DFT results

compound, space group, case, method, remark, result, observed
TiF2Br2, Cmmm, +2% biaxial strain in the (010) plane, PET-OMAD-S+D3(BJ) (machine-learned potential), -, mean atomic volume 24.1 Å^3/atom, -
L10 MnPd, P4/mmm, +3% shear strain between [100] and [001], SCAN, -, density of states N(E) averaged over approximately E_F ± 0.4 eV 0.337 states/eV per atom; maximum local spin moment 4.122 μB, "unstrained MnPd (CuAuI type, P4/mmm): ordered moment 4.4 μB (for Mn, 298 K, neutron diffraction)"
Sn2CGe, P-4m2, at 4 GPa, GGA-PBEsol, without LO-TO splitting, ω_max(Γ) 501 cm⁻¹, -
HfSSe, P3m1, +1% biaxial strain in the (0001) plane, GW (G₀W₀@PBE), -, calculated lowest direct band-gap energy E_dir 2.569 eV, -
CuPt-ordered In0.5Ga0.5P, R3m, -1.5% biaxial strain in the (0001) plane, GGA-PBEsol, -, electron effective mass 0.08 m_0, "In0.5Ga0.5P (partially ordered, R3m): electron mass 0.08 m_e (film, from linear shift of interface free-electron to acceptor line in GaAs/In0.5Ga0.5P heterostructure, magneto-photoluminescence)"
Tl2Te5, I4/m, -, GGA-PBE, -, E_form -0.13 eV atom⁻¹, -
ordered Sn0.5Ge0.5O2, Cmmm, at 7.5 GPa, SevenNet-l3i5 (machine-learned potential), without LO-TO splitting, ω_max(Γ) 795 cm⁻¹, -
ordered InSe0.75S0.25, P3m1, -, optB88-vdW, -, mean atomic volume 30.2 Å^3/atom, -
SrCaF4, R-3m, -, GGA-PBE, -, mean atomic volume 15.4 Å^3/atom, -
HfZrNbN3, Imm2, +0.75% biaxial strain in the (100) plane, revPBE, -, mean atomic volume 11.9 Å^3/atom, -
B2 CoAl, -, -, GGA-PBEsol, -, density of states N(E) averaged over approximately E_F ± 0.2 eV 0.400 states/eV per atom; mean magnitude of the group velocity on the Fermi surface 2.929 10⁵ m/s; Voigt–Reuss–Hill shear modulus 119.8 GPa; aggregate Young's modulus Y (VRH) 298.5 GPa; stiffness matrix element C11 304.5 GPa; stiffness matrix element C12 141.1 GPa, Young's modulus 294 GPa (B2)
ZrGeO4, Cmmm, -, LDA (VWN), -, harmonic mean of the directional hole effective masses 1.691 m_0, -
SnSi5C6, P3m1, -, TPSS, doubtful: it includes the strain energy of another functional's geometry, E_form -0.09 eV atom⁻¹, -
V3Nb3CN5, Cm, -, GGA-PBE, -, density of states N(E) averaged over approximately E_F ± 0.4 eV 0.428 states/eV per atom, -
InGa3Al2N6, P3m1, -, PET-MAD-S 1.6 (machine-learned potential), -, mean atomic volume 11.7 Å^3/atom, -
rhombohedral GaLaO3, -, +2.4% biaxial strain in the (0001) plane, HSE06@PBE, -, calculated lowest direct band-gap energy E_dir 4.399 eV, unstrained GaLaO3 (Pnma): band gap 4.4 eV